SevenNet-0 (machine-learned potential) predicts that PbSWO6 [P3] (on the lattice of BaSWO6) (remark: doubtful: it relaxed to a cell whose proportions differ from the given one's by over 8%; without LO-TO splitting) has a highest-frequency Γ mode without LO–TO splitting of 887 cm^-1. GGA-PBEsol predicts that WPd3 [I4/mmm] (remark: without LO-TO splitting) has a highest-frequency Γ mode without LO–TO splitting of 230 cm^-1. r2SCAN+D3(BJ) gives H4GeNCl3 [R3] (at 0.5 GPa) (remark: without LO-TO splitting) a highest-frequency Γ mode without LO–TO splitting of 3414 cm^-1. HSE predicts that LuTaO4 (lutetium tantalate) [P2/c] (+1.6% uniaxial strain along [010]) (remark: without LO-TO splitting) has a highest-frequency Γ mode without LO–TO splitting of 829 cm^-1. GGA-PBEsol gives NaC2O2 [C2/m] (remark: without LO-TO splitting) a highest-frequency Γ mode without LO–TO splitting of 1818 cm^-1. HSE predicts that Hf5Si [R32] (on the lattice of Ti5Si) (remark: without LO-TO splitting) has a highest-frequency Γ mode without LO–TO splitting of 445 cm^-1. HISS predicts that Pb2SeTe [Pmm2] (+0.8% uniaxial strain along [010]) (remark: without LO-TO splitting) has a highest-frequency Γ mode without LO–TO splitting of 98 cm^-1. MACE-MPA-0 (machine-learned potential) gives InGaAs2O8 [P-1] (on the lattice of InGaSb2O8) (remark: without LO-TO splitting) a highest-frequency Γ mode without LO–TO splitting of 620 cm^-1. SevenNet-0 (machine-learned potential) gives TiTaCo2Ge2 [P4mm] (on the lattice of TiTaV2Ge2) (remark: without LO-TO splitting) a highest-frequency Γ mode without LO–TO splitting of 227 cm^-1. r²SCAN predicts that GaIn3As4 [P2/m] (at 1.5 GPa) (remark: without LO-TO splitting) has a highest-frequency Γ mode without LO–TO splitting of 201 cm^-1. r²SCAN gives GaAlAs2 [P21/m] (remark: without LO-TO splitting) a highest-frequency Γ mode without LO–TO splitting of 361 cm^-1. GGA-PBEsol gives MgLuZn [P-62m] (on the lattice of MgLaZn) (remark: without LO-TO splitting) a highest-frequency Γ mode without LO–TO splitting of 236 cm^-1. rVV10 gives OF2 (oxygen difluoride) [I41/amd] (remark: without LO-TO splitting) a highest-frequency Γ mode without LO–TO splitting of 922 cm^-1. r²SCAN gives Al4PAs3 [Pmm2] (-4.5% uniaxial strain along [001]) (remark: without LO-TO splitting) a highest-frequency Γ mode without LO–TO splitting of 428 cm^-1. r²SCAN gives YNiB2 [Amm2] (remark: without LO-TO splitting) a highest-frequency Γ mode without LO–TO splitting of 1022 cm^-1. r²SCAN gives inverse Heusler Mn2NiSn (remark: not the ground state; doubtful: the result may have an error that comes from the set-up or the analysis; without LO-TO splitting) a highest-frequency Γ mode without LO–TO splitting of 236 cm^-1. r2SCAN+D3(BJ) gives Se4O9 [R-3] (remark: without LO-TO splitting) a highest-frequency Γ mode without LO–TO splitting of 855 cm^-1. GGA-PBEsol predicts that Ta3Ru [P4/mmm] (remark: without LO-TO splitting) has a highest-frequency Γ mode without LO–TO splitting of 200 cm^-1. GGA-PBEsol predicts that HgTe (mercury telluride) [Pmmn] (remark: without LO-TO splitting) has a highest-frequency Γ mode without LO–TO splitting of 146 cm^-1. In the lab, HgTe (zinc blende, F-43m) shows a highest zone-centre phonon of 116 cm⁻¹ (film, 1.5 K, resonant Raman scattering). GGA-PBEsol predicts that SnSe2 (tin diselenide) [P21] (remark: without LO-TO splitting) has a highest-frequency Γ mode without LO–TO splitting of 236 cm^-1. r2SCAN+D4 predicts that Li2TlSbO4 [I-42m] (on the lattice of Li2TlAsO4) (remark: without LO-TO splitting) has a highest-frequency Γ mode without LO–TO splitting of 722 cm^-1. r²SCAN predicts that stannite Cu2CdGeSe4 [I-42m] (remark: without LO-TO splitting) has a highest-frequency Γ mode without LO–TO splitting of 264 cm^-1. Experiment gives Cu2CdGeSe4 (Pmn21) a highest zone-centre phonon of 277 cm⁻¹ (powder, 295 K, micro-Raman). r²SCAN predicts that In5As2Sb3 [R-3m] (remark: without LO-TO splitting) has a highest-frequency Γ mode without LO–TO splitting of 129 cm^-1. PET-OMAD-S+D3(BJ) (machine-learned potential) predicts that InS (indium monosulfide) [R-3m] (-3% biaxial strain in the (0001) plane) (remark: without LO-TO splitting) has a highest-frequency Γ mode without LO–TO splitting of 327 cm^-1. In experiments on unstrained InS (Pnnm), the highest zone-centre phonon is 317.6 cm⁻¹ (single crystal, 300 K, Raman scattering). GGA-PBEsol predicts that InAlPAs [Pmm2] (on the lattice of InGaPAs) (remark: without LO-TO splitting) has a highest-frequency Γ mode without LO–TO splitting of 408 cm^-1. DFT-LDA predicts that SnO [Pmn21] (+2.4% shear strain between [100] and [001]) (remark: without LO-TO splitting) has a highest-frequency Γ mode without LO–TO splitting of 480 cm^-1. MACE-MPA-0 (machine-learned potential) predicts that tetragonal barium metaplumbate [I4/mcm] (+1% biaxial strain in the (100) plane) (remark: without LO-TO splitting) has a highest-frequency Γ mode without LO–TO splitting of 589 cm^-1. HSE predicts that YZrSb [P4/nmm] (remark: without LO-TO splitting) has a highest-frequency Γ mode without LO–TO splitting of 240 cm^-1. rVV10 predicts that InGaSe2I2 [Cm] (+0.75% biaxial strain in the (010) plane) (remark: without LO-TO splitting) has a highest-frequency Γ mode without LO–TO splitting of 239 cm^-1. r²SCAN gives ScGe2NbO8 [I-4] (remark: without LO-TO splitting) a highest-frequency Γ mode without LO–TO splitting of 806 cm^-1. r²SCAN predicts that BAl4As4Sb [I-4m2] (remark: without LO-TO splitting) has a highest-frequency Γ mode without LO–TO splitting of 562 cm^-1. r²SCAN gives tetragonal yttrium dicarbide [I4/mmm] (remark: without LO-TO splitting) a highest-frequency Γ mode without LO–TO splitting of 1679 cm^-1.